formula  space group  case  measured  method  remark  result
LuCo3NiB  Cmmm, orthorhombic  -  -  r2SCAN+rVV10  -  elongation of the Wulff shape 1.02; Wulff shape flatness 1.011; surface area fraction of the dominant form on the equilibrium crystal shape 21 %; mean surface energy of the equilibrium morphology 2.60 J/m²; formation energy ΔEf for a 5 nm crystallite -0.074 eV per atom; sphericity of the Wulff shape 0.97
Pr4Ni8H  Pmm2, orthorhombic  no spin  -  DFT-r2SCAN  -  volume 15.3 Å3/atom
Al4TiO8  C2/m, monoclinic  -  -  DFT-r2SCAN  -  volume 10.2 Å3/atom
ZrCoSn  P-62m, hexagonal  -  -  DFT-r2SCAN  -  largest site-resolved magnetic moment 1.33 μB; magnetisation μ0M 0.00 T; spin polarization ratio at the Fermi energy (absolute value) 0.00 %; lowest energy among non-FM spin configurations, referenced to FM -90 meV per magnetic atom
GdMnAl4  Cmcm  -  -  DFT-r2SCAN  -  net magnetic moment μ 0.00 μ_B/atom
magnesium zirconate  R3c, rhombohedral  S_i defect  -  the study of a defect (r2SCAN, against HSE06's band edges)  -  defect formation energy (DFE) with EF at the center of the band gap, under defect-favoring growth conditions 4.58 eV; interstitial formation energy at mid-gap (elemental reference) 4.58 eV
AgGaTeS  Cc, monoclinic  -  -  DFT-HSE06  -  calculated minimum direct band gap 1.63 eV
wurtzite-stannite Cu2MgSiS4  -  -  -  derived from a search for surface states (r2SCAN)  -  bulk bandgap retention at the surface with a semilocal functional 100 %
Sc4SbTe3  I4/mmm, tetragonal  -  -  r2SCAN+rVV10  -  net magnetic moment μ 0.00 μ_B/atom
HoFe3Ge2  Pnma  -  -  DFT-r2SCAN  4f moments left out  net magnetic moment μ 1.28 μ_B/atom
LaCu2O4  C2/c, monoclinic  V_O^{0} defect  -  DFT-r2SCAN  -  vacancy-induced change in total magnetic moment 0.00 μB
Pt4Ge  Cmmm, orthorhombic  -  -  DFT-r2SCAN  -  shear modulus 57 GPa; elastic modulus (E) 159 GPa
KGd(CO3)2  Pmc21, orthorhombic  -  -  DFT-r2SCAN  -  B0 61 GPa
Zr3BiTe  P4/nmm  (001) surface  -  r2SCAN+rVV10  -  work function φ 4.26 eV
Ta2NbPt3  Pmma  (001) surface  -  DFT-r2SCAN  -  work function φ 4.41 eV
Ba3SrSb2O9  P-1, triclinic  -  volume 16.27 Å³/atom (298 K, diffraction)  DFT-r2SCAN  -  volume 16.4 Å3/atom